InAl3As2Sb2 (R3m) by PET-OMAD-S (machine-learned potential) (remark: without LO-TO splitting) -> highest-frequency Γ mode without LO–TO splitting 348 cm⁻¹
monoclinic Ga2S3 (Cc), -1.5% uniaxial strain along [010], other dimensions held by HSE06 (remark: without LO-TO splitting) -> highest-frequency Γ mode without LO–TO splitting 412 cm⁻¹ [measured: unstrained Ga2S3 (Cc): highest zone-centre phonon = 411 cm⁻¹ (powder, infrared spectroscopy)]